compound, symmetry, case, method, volume [Å^3/atom], measured
GeSnO3, No. 38, under an applied pressure of 2.5 GPa, AM05, 13, -
ordered Hg0.25Cd0.75S0.5Se0.5, No. 156, -, SevenNet-0 (machine-learned potential), 28, -
B6N5As, No. 189, -, rev-vdW-DF2, 10, -
MgCdCo4O8, F-43m, -, CHGNet 0.3.0 (machine-learned potential), 10, -
SiO2, No. 64, -, MACE-MPA-0 (machine-learned potential), 18, "SiO2 (P3221): volume 12.56 Å³/atom (298 K, diffraction)"
L10 FeNi, -, -0.5% [100] uniaxial strain, GGA-PBE, 11, unstrained FeNi (P4/mmm): volume 11.49 Å³/atom (diffraction)
WS2, No. 194, biaxially strained by +1.5% in the (0001) plane, GFN1-xTB (tight binding), 17, unstrained WS2 (P63/mmc): volume 17.68 Å³/atom (diffraction)
ordered Si1.5Ge0.5C, No. 156, under an applied pressure of 6 GPa, SCAN, 12, -